First-principles data

## SnVS3Se (P2_1/m, #11)
LDA results
net spin moment: 0.1 Bohr magnetons per atom

## CoCu intermetallic (P6_3/mmc, #194), +0.5% (0001) biaxial strain
revTPSS results
net spin moment: 0.8 Bohr magnetons per atom

## yttrium iron aluminum oxide (Y2FeAlO6) (Fm-3m, #225)
LAK results
net spin moment: 0.1 Bohr magnetons per atom

## vanadium cobalt germanide (V9Co3Ge7) (P-6, #174)
PBE results
net spin moment: 0.0 Bohr magnetons per atom

## lithium tantalum iridium oxide (Li4TaIr3O8) (R-3m, #166)
vdW-DF2 results
net spin moment: 0.1 Bohr magnetons per atom

## FeCoPd4 intermetallic (Pnma, #62)
PBE results
net spin moment: 1.0 Bohr magnetons per atom

## FeCoNi intermetallic (I4mm, #107)
LDA results
net spin moment: 1.5 Bohr magnetons per atom
lab value: Fe0.333Co0.333Ni0.333 (alloy, Fm-3m): saturation moment per atom = 1.702 μB (5 K, SQUID magnetometry)

## bismuth vanadium telluride (BiVTe4) (P2/m, #10)
LDA results
net spin moment: 0.1 Bohr magnetons per atom

## rubidium chromium niobium oxide (RbCrNb2O7) (Pmc2_1, #26)
r2SCAN results
net spin moment: 0.3 Bohr magnetons per atom

## Mn2SbPb (P-6m2, #187), +1% (0001) biaxial strain
PBEsol results
net spin moment: 1.6 Bohr magnetons per atom

## vanadium trichloride (R-3, #148)
HSE06 results
remark: not the ground state
net spin moment: 0.0 Bohr magnetons per atom

## Fe3NiB4 (Cm), +1% uniaxial strain along [100], other dimensions held
PBE results
net spin moment: 0.2 Bohr magnetons per atom

## alpha-iron(II) sulphate, ε_[100] = -1.2%, uniaxial
HSE03 results
net spin moment: 0.7 Bohr magnetons per atom

## manganous bromide, freestanding sheet, constrained to the FeBr2 lattice
revPBE results
net spin moment: 1.7 Bohr magnetons per atom

## Mn3Co3Sn2 (P-4m2), -2.4% biaxial strain in the (001) plane
rSCAN results
net spin moment: 1.8 Bohr magnetons per atom

## calcium chromium manganese oxide (Ca3CrMnO6) (R-3c, #167)
PBE+U results
net spin moment: 0.6 Bohr magnetons per atom

## copper hafnium vanadium oxide (Cu2HfVO4) (P4/mmm, #123), constrained to the Li2HfVO4 lattice
LAK results
net spin moment: 0.3 Bohr magnetons per atom

## YFe2 intermetallic (P6_3/mmc, #194), +2.25% (0001) biaxial strain, out-of-plane dimension fixed
PBEsol results
net spin moment: 1.1 Bohr magnetons per atom
lab value: unstrained YFe2 (phase not stated): saturation moment per atom = 1 μB (crystalline compound, not amorphous)

## scandium bismuth iron oxide (ScBi2FeO6) (R3, #146)
WC results
net spin moment: 0.5 Bohr magnetons per atom

## EuMg2Bi2 intermetallic (P-3m1, #164), +2.4% (0001) biaxial strain, out-of-plane dimension fixed
r2SCAN results
net spin moment: 1.4 Bohr magnetons per atom
lab value: unstrained EuMg2Bi2 (trigonal CaAl2Si2-type, P-3m1): saturation moment per atom = 1.36 μB (single crystal, 2 K, SQUID magnetometry)

## RhCo intermetallic (P-3m1, #164)
PW91 results
net spin moment: 0.9 Bohr magnetons per atom

## L12 FePt3 (Pm-3m)
PBEsol results
remark: not the ground state
net spin moment: 1.1 Bohr magnetons per atom
lab value: FePt3 (disordered fcc, Fm-3m): saturation moment per atom = 1 μB (disordered by cold working, low temperature)

## C15 Fe2Zr
WC results
net spin moment: 1.0 Bohr magnetons per atom
lab value: net moment = 1.15 μB/atom (at 4.2 K, from the saturation magnetisation, on a single crystal)

## lanthanum titanium iron oxide (La2TiFeO6) (Fm-3m, #225)
PBEsol results
net spin moment: 0.4 Bohr magnetons per atom